First-principles data

Formula  Symmetry  Case  measured  Functional  Remark  Result
PtZnY2O6  C2/m  -  -  MS2  doubtful: it includes the strain energy of another functional's geometry  enthalpy of formation -2.24 eV atom⁻¹
Ti2Si5C7  R3m  -  -  r²SCAN  -  unit-cell edge length a 3.141 Å; unit-cell edge length c 54.61 Å; theoretical density 3.418 g/cm³; mean nearest-neighbour distance 1.907 Å
D019 InTi3  -  -0.5% biaxial strain parallel to (0001)  -  GGA-PBEsol  -  computed bandgap energy 0.00 eV
Sn4InAu2  R-3m  -  -  r2SCAN+SOC  -  enthalpy of formation -0.04 eV atom⁻¹
Ti4MnAg3  P4/mmm  -  -  HSE  -  DOS within ~0.2 eV of EF 0.507 states/eV per atom; near-EF spin polarization -8.55 %; largest atomic spin magnetic moment 1.129 Bohr magnetons
Ge4Se3Te  Pm  +1.6% uniaxial strain along [010]  -  DD-r2SCANH  -  computed direct band gap 1.107 eV
HgCa2O3  Immm  -  -  BLYP  without LO-TO splitting  maximum zone-center phonon frequency (no LO-TO splitting) 362 cm-1
3R-MoSe2  R3m  -  MoSe2 (R3m): optical gap = 1.54 eV (nanostructure, 1 layer, photoluminescence)  HSE12  -  computed bandgap energy 1.66 eV
Si2CN4  Aea2  under uniaxial strain of -1% in the [010] direction  -  r2SCAN+rVV10  -  strain energy Es 1.618 meV/atom; σ (uniaxial, tension positive) -3.931 GPa
GaZn3Cd4Ca2  P-4m2  -  -  MACE-MPA-0 (machine-learned potential)  -  Voigt–Reuss–Hill shear modulus 7.32 GPa; Hill-averaged Young's modulus 20.72 GPa; elastic stiffness c11 43.49 GPa; elastic stiffness c12 37.10 GPa; elastic stiffness c13 37.34 GPa; elastic stiffness c33 67.01 GPa
BF2  P4_2/mnm  -  BF2 (monoclinic, P21/c): density = 1.92 g/cm³ (calculated from unit cell)  r2SCAN+rVV10  doubtful: two programs disagree under rev-vdW-DF2  theoretical density 2.440 g/cm³; mean nearest-neighbour distance 1.357 Å; unit-cell edge length a 5.207 Å; unit-cell edge length c 2.450 Å; shortest B–X distance (X any atom) 1.357 Å
BiMnAg  P4/nmm  -  -  r²SCAN  -  magnetic moment 0.00 μB/atom
PdTi2ZrSi4  Pm  under biaxial strain of +2.4% in the (010) plane, other dimensions fixed  -  r²SCAN  -  mean nearest-neighbour distance 2.560 Å; minimum first-shell distance around Ti 2.596 Å; d_max from Ti to its first coordination shell 3.087 Å
Ir3Ge  Pm-3m  -  -  HISS  -  computed bandgap energy 0.00 eV
Al3CoTa4  Cm  -  -  HISS  -  DOS within ~0.2 eV of EF 0.258 states/eV per atom; near-EF spin polarization 4.78 %; largest atomic spin magnetic moment 2.190 Bohr magnetons
La2MnCo3P4  P-4m2  -  -  SevenNet-0 (machine-learned potential)  -  Voigt–Reuss–Hill shear modulus 51.89 GPa; Hill-averaged Young's modulus 137.5 GPa; elastic stiffness c11 221.3 GPa; elastic stiffness c12 106.9 GPa; elastic stiffness c13 94.72 GPa; elastic stiffness c33 163.3 GPa
Sn2GaAlSr2H2  P3m1  -  -  MACE-MPA-0 (machine-learned potential)  -  mean atomic volume 22.0 Å3/atom
PtHf3S8  P-3m1  -  -  PET-MAD-S 1.6+D3(BJ) (machine-learned potential)  -  elastic stiffness c44 10.97 GPa; Poisson's ratio νH in the Hill approximation 0.229
W5MoN6  P3m1  -  -  HISS+SOC  -  DOS within ~0.4 eV of EF 0.503 states/eV per atom
C3ClN  P21/m  -  -  r2SCAN+D3(BJ)  -  hole effective mass mh* harmonically averaged over directions 1.471 m0
Ni3CuV4  Fmm2  +0.75% biaxial strain parallel to (001)  -  GGA-PBEsol  -  DOS within ~0.2 eV of EF 1.150 states/eV per atom; strain energy Es 1.433 meV/atom; mean in-plane stress (negative in compression) 2.743 GPa
Zr2S3  C2/m  under uniaxial strain of -0.75% in the [100] direction  -  BLYP  -  DOS within ~0.2 eV of EF 0.491 states/eV per atom
Zn2GaMg  Pmma  -  -  MACE-MPA-0 (machine-learned potential)  -  frequency of the lowest Γ-point optical mode (negative values denote imaginary frequencies) 61.13 cm-1
CuAg  R-3m  under uniaxial strain of +0.75% in the [0001] direction  -  MEAM (force field)  -  strain energy Es 0.367 meV/atom; σ (uniaxial, tension positive) 1.068 GPa